Calculated properties

With r2SCAN meta-GGA, we obtain for V$_{2}$W$_{5}$ [C2/m, No. 12] a V/N of 15 Å³ per atom. With r2SCAN+D3(BJ), we obtain for ordered Zr$_{0.5}$Ti$_{0.5}$S$_{2}$ [P2/m, No. 10] a V/N of 21 Å³ per atom. With DFT (PBEsol), we obtain for Nb$_{4}$AlSiC$_{2}$ [P-6m2, No. 187] a V/N of 14 Å³ per atom. With SevenNet-l3i5 (machine-learned potential), we obtain for Sr$_{3}$InO [Pm-3m, No. 221] a V/N of 29 Å³ per atom. Calculations on CaLa$_{2}$Zn [P4mm, No. 99] with r2SCAN+SOC yield a V/N of 32 Å³ per atom. Calculations on ordered Cu$_{2}$ZnSn$_{0.5}$Ge$_{0.5}$Se$_{4}$ [C2, No. 5] with r2SCAN meta-GGA yield a V/N of 22 Å³ per atom. With MACE-MPA-0 (machine-learned potential), we obtain for Cu2Sn3 [P63/mmc] a V/N of 21 Å³ per atom. Calculations on RaBe$_{2}$P$_{2}$ [I4/mmm, No. 139] with r2SCAN+D3(BJ)-ATM yield a V/N of 19 Å³ per atom. With r2SCAN meta-GGA, we obtain for Li2ZrO3 [Cmmm] a V/N of 11 Å³ per atom. Calculations on Mg$_{3}$Y$_{3}$Au$_{2}$Ag [P-62m, No. 189] with DFT (PBEsol) yield a V/N of 22 Å³ per atom. With HSE06 hybrid DFT, we obtain for CdHg2ZnS4 [P3m1] a V/N of 24 Å³ per atom. With PET-OMat-S+D3(BJ) (machine-learned potential), we obtain for MgHg$_{2}$Se$_{3}$ [Cm, No. 8] a V/N of 28 Å³ per atom. With SOGGA, we obtain for Ag$_{4}$Sn [I4/m, No. 87] a V/N of 18 Å³ per atom. With r2SCAN meta-GGA, we obtain for Ti2V2N [P4/mmm] a V/N of 13 Å³ per atom. Calculations on LiBiS [P21/m] with PET-OMAD-S+D3(BJ) (machine-learned potential) yield a V/N of 22 Å³ per atom. Calculations on Pt5Pd [P2/m] with r2SCAN meta-GGA yield a V/N of 15 Å³ per atom. With DFT (PBEsol), we obtain for FeTa2O6 [C2/m] a V/N of 12 Å³ per atom. As measured, FeTa2O6 (P42/mnm) has a volume of 11.52 Å³/atom (diffraction). Calculations on Ti$_{6}$CN$_{2}$ [P4$_{2}$/mnm, No. 136] with DFT (PBEsol) yield a V/N of 12 Å³ per atom. Calculations on CaPtNiGe2 [F222] with MACE-MPA-0 (machine-learned potential) yield a V/N of 18 Å³ per atom. Calculations on ordered Bi$_{2}$S$_{2.5}$Se$_{0.5}$ [C2/m, No. 12] with r2SCAN meta-GGA yield a V/N of 29 Å³ per atom. With PET-MAD-S 1.6 (machine-learned potential), we obtain for ordered Cu$_{2}$Si$_{0.5}$Ge$_{0.5}$Te$_{3}$ [Cm, No. 8] a V/N of 26 Å³ per atom. Calculations on sodium trifluorocuprate [Pnma, No. 62] with DFT (PBEsol) (remark: doubtful: it relaxed to a cell whose proportions differ from the given one's by over 8%) yield a V/N of 11 Å³ per atom. Calculations on La3Y2ScO6 [C2/m] with MACE-MPA-0 (machine-learned potential) yield a V/N of 21 Å³ per atom. With DFT (PBEsol), we obtain for TiVCrMn [P4mm] a V/N of 12 Å³ per atom.